Simulation summary

PET-OMAD-S (machine-learned potential) predicts that LaGa2 in P6/mmm (remark: without LO-TO splitting) has a maximum zone-center phonon frequency (no LO-TO splitting) of 239 cm-1. CHGNet 0.3.0 (machine-learned potential) predicts that hexagonal ZnMgO2 in P-6m2 (-2% biaxial strain in the (0001) plane) has a mean atomic volume of 11.4 Å3/atom. GGA-PBEsol predicts that trigonal GaAuPAs in P3m1 (remark: without LO-TO splitting) has a maximum zone-center phonon frequency (no LO-TO splitting) of 334 cm-1. r²SCAN+rVV10 gives Li2HCl in P4/mmm a calculated band gap of 4.39 eV. GGA-PBEsol predicts that trigonal AlInScN3 in P3m1 (+2% uniaxial strain along [0001]) has a polycrystalline transverse sound velocity of 4.536 km s⁻¹ and a Debye temperature from elastic wave velocities of 678.1 K. GGA-PBE predicts that cubic Li2S (+4.5% shear strain between [110] and [001]) (remark: without LO-TO splitting) has a maximum zone-center phonon frequency (no LO-TO splitting) of 381 cm-1. In experiments on unstrained Li2S (Fm-3m), the highest zone-centre phonon is 373 cm⁻¹ (powder, Raman spectroscopy). PET-OMAD-S (machine-learned potential) gives In2ScN3 in P-3m1 a K0 of 177 GPa. GGA-PBE predicts that rock-salt SrTe in Fm-3m (at 1 GPa) has a mean atomic volume of 36.9 Å3/atom. r2SCAN meta-GGA predicts that tetragonal Ni2YSi2 in I4/mmm has a ΔHf of -0.88 eV per atom. SevenNet-l3i5 (machine-learned potential) gives trigonal TaHfC2 in P-3m1 an elastic stiffness constant C44 of 103.5 GPa, a Poisson's ratio from the Hill-averaged bulk and shear moduli of 0.273, a longitudinal sound velocity vl (polycrystalline) of 5.990 km s⁻¹, a polycrystalline transverse sound velocity of 3.345 km s⁻¹ and a Debye temperature from elastic wave velocities of 477.2 K. GGA-PBEsol predicts that tetragonal NbGe3 in I4/mmm (remark: doubtful: the cell is unstable against strain in DFT) has an elastic stiffness constant C11 of 112.4 GPa, an elastic stiffness constant C12 of 187.8 GPa, an elastic stiffness constant C13 of 80.01 GPa, an elastic stiffness constant C33 of 128.8 GPa and an elastic stiffness constant C44 of -19.44 GPa. GGA-PBE gives β-brass (CuZn) in Pm-3m (-1% biaxial strain in the (111) plane) a density of electronic states g(E) within roughly 0.2 eV on either side of the Fermi level of 0.251 states/eV per atom, an average electron speed at the Fermi level of 13.38 10⁵ m/s, an orientationally averaged unscreened plasma frequency of 9.603 eV, an intraband plasma energy for polarisation parallel to the basal plane of 9.592 eV, an unscreened plasma frequency along c of 9.627 eV and a (ρλ)_avg over directions of 7.240 10⁻¹⁶ Ω m². r2SCAN meta-GGA predicts that trigonal Be2CaP2 in P-3m1 has a ΔHf of -0.85 eV per atom. HSE06@PBE predicts that cubic perovskite TaKO3 (+2% biaxial strain in the (001) plane) has a calculated Eg (direct) of 4.444 eV. In the lab, unstrained TaKO3 (Pm-3m) shows a smallest direct gap of 4.15 eV (295 K, spectroscopic ellipsometry). GGA-PBEsol gives tetragonal SnGeSe4 in I-4 a unit-cell parameter a of 5.824 Å, a unit-cell edge length c of 10.11 Å, a volumetric mass density of 4.913 g/cm^3 and a mean nearest-neighbor separation of 2.402 Å. GGA-PBEsol predicts that trigonal Sn2CuAu in P-3m1 has an intrinsic resistivity at 300 K of 7.7 μΩ-cm.